First-principles data

Hg2Zn6S7Se [P3m1] was studied in PBE+U, where its electron band mass equals 0.13 m₀.

Zn$_{2}$SeTe [#156] (-0.75% biaxial strain in the (11-20) plane) was studied in PBE, where its strain perpendicular to the (11$\bar{2}$0) plane equals 0.589 %.

Sr$_{2}$RuO$_{2}$S$_{2}$ [#44] was studied in r²SCAN, where its D(E) averaged from about 0.2 eV below to about 0.2 eV above E$_{F}$ equals 0.432 states/eV per atom.

WMoSe$_{2}$Te$_{2}$ [#156] (+3% biaxial strain in the (0001) plane, other dimensions held) was studied in rev-vdW-DF2, where its average nearest-neighbor distance ⟨d$_{NN}$⟩ equals 2.636 Å, its shortest Se–neighbor distance in the first coordination shell equals 2.582 Å and its d$_{max}$ from Se to its first coordination shell equals 2.586 Å.

Within PBEsol, SnHf$_{3}$O$_{8}$ [#156] (-1% biaxial strain in the (10-10) plane) is found to have a lattice constant c of 10.19 Å, a crystallographic density D$_{x}$ of 3.686 g/cc, an average nearest-neighbor distance ⟨d$_{NN}$⟩ of 1.924 Å, a shortest Hf–neighbor distance in the first coordination shell of 1.917 Å, a d$_{max}$ from Hf to its first coordination shell of 1.935 Å and a strain perpendicular to the (10$\bar{1}$0) plane of 1.439 %.

Sc$_{2}$AlInN$_{4}$ [#8] was studied in LDA, where its calculated minimum vertical band gap equals 1.504 eV.

Within PW91, MnCoPd$_{3}$Pt$_{3}$ [#25] (on the lattice of MnCoPd3Ni3) is found to have a calculated band gap of 0.0 eV.

CaHfAg7Hg3 [Pm] was studied in PBEsol, where its average first-shell bond length around the Ag site equals 2.946 Å.

YTaO$_{4}$ [#115] was studied in PBEsol (remark: doubtful), where its electron band mass equals 0.65 m₀.

Within PBE+D3(BJ), Mo3ReS6Se2 [P-6m2] (+1.5% uniaxial strain along [1-100]) is found to have an average volume per atom of 18 Å^3/atom.

RbAg$_{3}$O$_{2}$ [#164] was studied in MACE-MPA-0 (machine-learned potential), where its average volume per atom equals 25 Å^3/atom.

Within SCAN, Ba$_{2}$HfZrO$_{6}$ [#123] (remark: doubtful) is found to have an orientationally averaged effective hole mass (harmonic average) of 1.266 m₀.

As measured, ZnSe (F-43m) has a volume of 22.55 Å³/atom (diffraction). 4H-ZnSe [#186] was studied in PBE, where its average volume per atom equals 24 Å^3/atom.

SnGeN2 [Ima2] (+0.5% biaxial strain in the (001) plane) was studied in HSE06@PBE, where its calculated band gap equals 1.1 eV.

Within GFN1-xTB (tight binding), HfZr$_{3}$Se$_{8}$ [#164] (-0.8% biaxial strain in the (0001) plane) (remark: doubtful: it relaxed to a cell whose proportions differ from the given one's by over 8%) is found to have an average volume per atom of 25 Å^3/atom.

Within PBEsol, InCuO [P-42m] is found to have a lowest zone-centre optic mode frequency (negative when imaginary) of -36.26 cm^-1.

Ti2Si3C5 [P3m1] was studied in MACE-MPA-0 (machine-learned potential), where its average volume per atom equals 12 Å^3/atom.

V$_{3}$SbF$_{12}$ [#229] was studied in r²SCAN, where its net spin moment equals 0.4 Bohr magnetons per atom.

Mn [#229] was studied in PBE, where its net spin moment equals 0.8 Bohr magnetons per atom.

Within PBEsol, CdZnS2 [P3m1] (+1% biaxial strain in the (0001) plane) is found to have an electron band mass of 0.14 m₀.

Se [#12] (at 2 GPa) was studied in LDA (remark: doubtful), where its D(E) averaged from about 0.2 eV below to about 0.2 eV above E$_{F}$ equals 0.150 states/eV per atom.

Within MACE-MPA-0 (machine-learned potential), Cr$_{3}$FeSi$_{4}$ [#146] (+2.4% biaxial strain in the (0001) plane) is found to have a strain energy of 15.13 meV/atom and an average in-plane normal stress (+ tensile, − compressive) of 8.024 GPa.

Within revTPSS, WMoGeSi$_{3}$ [#99] (+2% biaxial strain in the (001) plane) is found to have a calculated band gap of 0.0 eV.

Within PBEsol, VTa5C6 [P-3m1] is found to have a formation energy of -0.6 eV per atom.

InGa2AlO6 [Cm] was studied in LDA, where its orientationally averaged effective hole mass (harmonic average) equals 2.788 m₀.

PtCu [#156] was studied in LDA, where its average volume per atom equals 13 Å^3/atom.

K2CaH2Br2 [P4/mmm] was studied in PBE+D3(BJ) (remark: without LO-TO splitting), where its top zone-centre optical mode equals 1107 cm^-1.

Within LDA, Hf₂SrBaO₆ [Fm3̄m] (remark: doubtful: the cell's symmetry or starting geometry may have kept it from a lower structure) is found to have an electron band mass of 0.45 m₀.

Ni2Zn3Ge [Fd-3m] was studied in PBE, where its maximum atom-resolved spin moment equals 0.000 μB.

Within HSE06, a sheet of ZrTiSnSe6 is found to have a VBM depth below vacuum of 6.2 eV.

SrIn4 [I4/mmm] was studied in PBEsol, where its average volume per atom equals 28 Å^3/atom.

Within PBE, RhIrO4 [Cmmm] (remark: without LO-TO splitting) is found to have a top zone-centre optical mode of 719 cm^-1.